DFT results

Cr3Si-type PtV₃, +1.6% biaxial strain parallel to (001); MEAM (force field); atomic volume 14.2 Å³ per atom; vs experiment: unstrained PtV3 (Pm-3n): volume = 13.95 Å³/atom (diffraction)
tetragonal RhV₈ (I4/mmm), +1.2% [001] uniaxial strain; hybrid DFT (HSE06); atomic volume 13.0 Å³ per atom
L12 FePt3 (Pm-3m), +0.8% biaxial strain in the (001) plane; DFT (r2SCAN) (remark: not the ground state); atomic volume 14.8 Å³ per atom; vs experiment: unstrained FePt3 (Pm-3m): volume = 14.42 Å³/atom (diffraction)
monoclinic Ca₂Sb₂O₇ (C2/m); DFT (LDA); atomic volume 15.8 Å³ per atom; vs experiment: Ca2Sb2O7 (Fd-3m): volume = 12.27 Å³/atom (diffraction)
orthorhombic HgP₂ (Pna2₁), -1.5% [001] uniaxial strain; r²SCAN+D4+SOC; atomic volume 22.4 Å³ per atom
hexagonal AuSrP (P6̄m2); hybrid DFT (HSE06); atomic volume 23.1 Å³ per atom
orthorhombic ordered LuSBr₀.₅I₀.₅ (Pmm2); optB88-vdW; atomic volume 29.9 Å³ per atom
FeSi-type AlPd, -1% biaxial strain parallel to (001); DFT (r2SCAN); atomic volume 14.2 Å³ per atom
cubic Lu₂ZnO₄ (Fd3̄m); DFT (r2SCAN); atomic volume 13.4 Å³ per atom
trigonal InGa₅P₃Bi₃ (P3m1); optPBE-vdW; atomic volume 28.2 Å³ per atom
tetragonal B₂NP (I4̄2d), +1% [100] uniaxial strain; GFN1-xTB (tight binding); atomic volume 8.7 Å³ per atom
hexagonal ordered Si₀.₅Sn₀.₅ (P6̄m2); B3PW91; atomic volume 27.2 Å³ per atom